Calculated properties

Within PBEsol, MnFeCo3Ni3 (space group P-4m2) (+3.6% biaxial strain in the (001) plane) is found to have a calculated energy gap of 0.0 eV.
Within rVV10, MoSnS4 (space group P-6m2) (remark: doubtful: the gap is so narrow that the bands may be crossed or inverted) is found to have a calculated energy gap of 0.0 eV.
Measurements on PdIn (B2, Pm-3m) find a band gap of 0 eV (a metal, no gap). PdIn (space group R-3m) was studied in PBEsol, where its calculated energy gap equals 0.0 eV.
RbFeCl3 (space group P6_3/mmc) was studied in HSEsol, where its calculated energy gap equals 2.9 eV.
Within LAK, Mg2LaCo9 (space group R-3m) is found to have a calculated energy gap of 0.0 eV.
Within GW (G0W0 from PBE), In2AsP (space group P-4m2) is found to have a calculated energy gap of 0.6 eV.
Experimentally, LaAlO3 (R-3c) has a band gap of 5.6 eV (single crystal, optical measurement). LaAlO3 (space group P3m1) was studied in GW (G0W0 from PBE), where its calculated energy gap equals 3.7 eV.
AlB3N4 (space group Imm2) (at 8 GPa) was studied in HSE06, where its calculated energy gap equals 4.5 eV.
Within SCAN, Al3P2As (space group P3m1) (-0.75% uniaxial strain along [1-100]) is found to have a calculated energy gap of 1.8 eV.
Within HSE06@PBE, Sb2AsPO10 (space group C2) (-1.5% uniaxial strain along [001]) is found to have a calculated energy gap of 4.0 eV.
Within TPSS, a two-dimensional (2D) nanosheet of ZnIn2S4 (+3% uniaxial strain along a shortest lattice vector, other dimensions held) is found to have a calculated energy gap of 0.0 eV.
ScB2N3 (space group P3m1) was studied in HSE06, where its calculated energy gap equals 2.5 eV.
cubic CsO4Cl was studied in GW (G0W0 from PBE), where its calculated energy gap equals 8.5 eV.
A two-dimensional (2D) nanosheet of Mo4Se7S (-1% biaxial strain in its plane) was studied in HSE06@PBE, where its calculated energy gap equals 2.0 eV.
Experimentally, unstrained Si3N4 (amorphous) has a band gap of 5.0 eV (stoichiometric). Within HSE06@PBE, beta-Si3N4 (-1.2% uniaxial strain along [1-100]) is found to have a calculated energy gap of 5.7 eV.
When LaLuO3 (perovskite, Pnma) is measured, the optical gap is 5.6 eV. Within r2SCAN, LaLuO3 (space group P-3m1) is found to have a calculated energy gap of 3.7 eV.
Within PBEsol+D3, a two-dimensional (2D) nanosheet of Bi2Te3 is found to have a calculated energy gap of 1.0 eV.
As measured, unstrained La3NbO7 (phase not stated) has a band gap of 3.9 eV (powder). La3NbO7 (space group Cmcm) (+2.4% uniaxial strain along [100], other dimensions held) was studied in r2SCAN, where its calculated energy gap equals 3.3 eV.
InBNP (space group P3m1) (on the lattice of GaBNP) was studied in HSE06, where its calculated energy gap equals 1.2 eV.
Within PBE, K2Ag2SeTe (space group P4mm) (+1.6% uniaxial strain along [001]) is found to have a calculated energy gap of 0.5 eV.
MgSn3O4 (space group Cm) was studied in PBE0@PBE, where its calculated energy gap equals 2.5 eV.
Sc2InGaO6 (space group P-6m2) (at 6 GPa) was studied in HSEsol, where its calculated energy gap equals 4.1 eV.
LiAg3Cl4 (space group C2/m) (+3% biaxial strain in the (001) plane) was studied in HSE06@PBE, where its calculated energy gap equals 2.8 eV.
Within LDA, Li2Pd3SO8 (space group R-3m) is found to have a calculated energy gap of 0.0 eV.
PbCaHf2O6 (space group P4/mmm) was studied in HSE06@PBE, where its calculated energy gap equals 4.5 eV.
As measured, GaInP2 (phase not stated) has a band gap of 1.8 eV. CuAu-type GaInP2 was studied in PBE, where its calculated energy gap equals 0.8 eV.
InAl7N8 (space group P4/mmm) (+3% biaxial strain in the (001) plane, other dimensions held) was studied in r2SCAN, where its calculated energy gap equals 2.8 eV.
rhombohedral perovskite BiAlO3 (+2.4% uniaxial strain along [0001], other dimensions held) was studied in PBEsol, where its calculated energy gap equals 2.9 eV.
CrMn3Ge4 (space group R3) was studied in PBE, where its calculated energy gap equals 0.0 eV.
Within PBE, Al5Sb4As (space group I-4) is found to have a calculated energy gap of 1.3 eV.
Within r2SCAN+D3(BJ), Na2La2Zr3O10 (space group I4/mmm) (on the lattice of Na2La2Ti3O10) is found to have a calculated energy gap of 3.7 eV.
SnSO4 (space group Pnma) was studied in HSE06@PBE, where its calculated energy gap equals 5.0 eV.